Crystal, Symmetry, System, Theory, Result, expt.
Cu2SiS3, Cmc21, -, HSE06, "computed smallest direct band-gap energy Eg,dir 2.73 eV; calculated density 3.89 g/cm³; decomposition energy ΔEd (compound minus competing phases) -28 meV atom⁻¹", density 3.81 g/cm³ (high-temperature form); Cu2SiS3 (Cc): band gap 2.56 eV (powder)
sodium indate (NaInO2), R-3m, (10-14) face, r²SCAN+rVV10, γ_surf 0.9 J/m^2, -
Ga5Mn2Ti, I4/mmm, -, "r²SCAN+DMFT at 600 K with a fixed double counting, paramagnetic, with an assumed rate for phonons", paramagnetic-state electrical resistivity at 600 K from dynamical mean-field theory 182 μΩ cm; DMFT thermopower in the paramagnetic state at 600 K 2 uV/K, -
Pd2InAl, P4/mmm, -, PBEsol, E_form -0.7 eV/atom, -
WC-type ZrSe, P-6m2, -, PBEsol, incompressibility 132 GPa, -
ZnFeF4, P2/c, "temperature: 300, grain: 20", r²SCAN+U, "Γ_4ph/Γ_total of heat-carrying phonons at room temperature (r2SCAN+U, BTE) 10.3 %; Λ50 (r2SCAN+U phonon BTE, 300 K) 3.9 nm", -
TiGdSbO6, P312, -, r2SCAN, "Λ at κ_cum/κL = 0.5 (r2SCAN phonon BTE, 300 K) 38.0 nm; four-phonon scattering rate of heat-carrying phonons normalized to their total rate at room temperature (Boltzmann equation, r2SCAN functional) 4.2 %", -
Hf3AgCa3F20, P63/m, -, r²SCAN0, "computed smallest direct band-gap energy Eg,dir 4.31 eV; calculated density 4.69 g/cm³; decomposition energy ΔEd (compound minus competing phases) 12 meV atom⁻¹", -